Computed values

Crystal & Space group & Functional & Remark & Mean atomic volume [Å³/atom] & observed \\
\hline
CdGe2O5 & P-1, #2 & r²SCAN & - & 11.2 & - \\
Fe12Si3Ge & Pm-3m & SevenNet-0 (machine-learned potential) & - & 11.2 & - \\
CaYIr2Ga & Imm2, #44 & PBEsol & - & 19.7 & - \\
Sc2MnFeCGe2 & Cm, #8 & PBEsol & - & 14.1 & - \\
La4AuZn2Al & C2/m, #12 & PET-OMAD-S (machine-learned potential) & doubtful: this method may have relaxed the cell to another structure than the given one & 25.4 & - \\
Ag2GaBS4 & C2 & r²SCAN & - & 18.7 & - \\
copper aluminum diselenide & R3m, #160 & r2SCAN+rVV10 & - & 21.6 & CuAlSe2 (I-42d): volume = 21.54 Å³/atom (diffraction) \\
TiWCrCo5 & Amm2, #38 & PBEsol & - & 11.4 & - \\
ordered Hg0.4Zn0.6Se & Imm2, #44 & r²SCAN & - & 25.2 & - \\
RuCuAl4 & P4/mmm, #123 & PET-OMAD-S (machine-learned potential) & - & 16.1 & - \\
ordered CaSn0.5Si0.5O3 & C2/m, #12 & PBEsol & - & 10.7 & - \\
W4SeS2Te5 & Cm & r2SCAN+rVV10 & - & 23.5 & - \\
RbMgIrCl6 & P312, #149 & HSE06 & - & 28.7 & - \\
Rh2Pd3 & R-3m & r²SCAN & - & 14.4 & - \\
SrTiSn2O6 & P4mm & PBEsol & - & 12.9 & - \\
Fe2Co3Ni3B4 & Amm2 & PBEsol & - & 8.5 & - \\
GaAl2N3 & P31m & PBEsol & - & 10.8 & - \\
Sr2AuAl & R3m, #160 & r²SCAN & - & 35.9 & - \\
TaNi2P2 & P-3m1 & PBEsol & - & 13.2 & - \\
ScCuIn & P63/mmc, #194 & r²SCAN & - & 18.7 & - \\
ordered Hf0.5Zr0.5TiAs & Cmcm, #63 & PBEsol & - & 17.0 & - \\
Nb5Mo & Cmmm, #65 & SG4 & - & 17.1 & - \\
CaIn2Ga2 & I4/mmm & r²SCAN & - & 23.7 & - \\
Hf2Fe2Ir4Co3NiGa4 & Fmm2, #42 & PBEsol & - & 13.4 & - \\
cobalt monoboride & Cmcm, #63 & r²SCAN & - & 7.6 & CoB (Pnma): volume = 7.86 Å³/atom (diffraction) \\
antifluorite beryllium carbide & - & r²SCAN & - & 6.7 & volume = 6.77 Å³/atom (diffraction) \\
germanium disulfide & Fdd2, #43 & HSE06 & doubtful: it relaxed to a cell whose proportions differ from the given one's by over 8% & 28.9 & volume = 24.82 Å³/atom (diffraction) \\
Rb2Na2Cd2Te3Se & Pm & vdW-DF-cx & - & 34.2 & - \\
HfPtGe & P-62m, #189 & PBEsol & - & 16.6 & - \\
CuInSnTe3Se & P1 & HSE06 & - & 31.8 & - \\
Sr3Ca3As4P2 & P-62m, #189 & PBEsol & - & 27.1 & - \\
barite-type potassium tetrafluoroborate & - & PBEsol & - & 13.8 & volume = 13.90 Å³/atom (diffraction) \\